formula  symmetry  system  theory  calculated band gap [eV]  measured
ordered TiS1.5Se0.5  -  free-standing 2D crystal, uniaxially strained by +2% along a shortest lattice vector, transverse dimensions unchanged  DFT-LDA  0.4  -
O4 Sn1 Te1  Pnma, no. 62  -  HSE06@PBE  2.7  -
ScAlB4  Pmmm  -  GGA-PBE  0.0  -
N2 Nb1 Ru1  I41/amd, no. 141  -  r²SCAN  0.0  -
C1 Hf1 N1 Zr1  P4/mmm, no. 123  -  r²SCAN  0.0  -
6H-SiC  P63mc, no. 186  starting from the P63mc structure  r²SCAN  2.4  band gap = 2.9 eV (6H, 298 K)
Ba2 Hf2 O5 S1  I4/mmm, no. 139  uniaxial [110] strain of -2.25%  HSE06@PBE  3.3  -
Mg1 N2 Sn1  P3m1, no. 156  -  HSE  0.6  Mg1 N2 Sn1 (alloy, Fm-3m): band gap = 2.3 eV
In1 O3 P1  R3m, no. 160  uniaxial [11-20] strain of -1.5%  DFT-LDA  0.8  -
Ta4MoS8  P-3m1  +2.25% uniaxial strain along [0001]  PBE+D3(BJ)  0.0  -
La1 Nb1 O4  P21, no. 4  -  HSE03  4.6  La1 Nb1 O4 (monoclinic fergusonite, C2/c): band gap = 4.35 eV (powder, UV-vis diffuse reflectance)
Al2 B1 In3 N6  P31m, no. 157  uniaxial [0001] strain of +1%  PBE0@PBE  2.4  -